Computed values

AlHfAu₂ (space group Fm3̄m) by MACE-MPA-0 (a learned potential that was trained on PBE), at its own relaxed structure and not DFT's -> ΔHf -0.5 eV/atom
beta-NaFeO2-type lithium thioindate by r²SCAN+rVV10 -> average volume per atom 23 A^3/atom [expt.: volume 22.43 Å³/atom (diffraction)]
FeCaSi₂O₆ (space group C2/c) by BLYP, Reuss's bound, as under hydrostatic pressure -> B0 88 GPa [expt.: bulk modulus 120 GPa (hedenbergite, single crystal, 298 K, adiabatic)]
zinc-blende copper(I) fluoride by revPBE+D3 -> average volume per atom 14 A^3/atom
molybdite (molybdenum trioxide), on the r2SCAN+rVV10 structure by G0W0 from r²SCAN -> computed band gap 3.6 eV [expt.: band gap 2.9 eV]
aluminate sodalite WAl₆Ca₄O₁₆ (space group I4̄3m) by r²SCAN -> energy required to separate the solid into free neutral atoms 6.26 eV/atom
gurimite (barium orthovanadate) by PBE+U (remark: the highest polar mode's) -> Γ-point TO mode frequency 840 cm-1
iron pyrite (FeS₂) by optB88-vdW -> net magnetic moment μ 0.0 μ_B/atom